First-principles data

According to DFT-r2SCAN, orthorhombic strontium rhodium oxide Sr2RhO5 in P2_12_12_1, no. 19 has a V/N of 13.4 Å^3/atom. According to r2SCAN+U, cubic cobalt(II,III) oxide has a V/N of 9.4 Å^3/atom. In the lab, it shows a volume of 9.43 Å³/atom (301 K, diffraction). According to r2SCAN+rVV10, NiMo3Te4 in P-1 has a V/N of 22.9 Å^3/atom. At the DFT-r2SCAN level, hexagonal iron ruthenium boride FeRu2B in P-6m2, no. 187 shows a V/N of 11.6 Å^3/atom.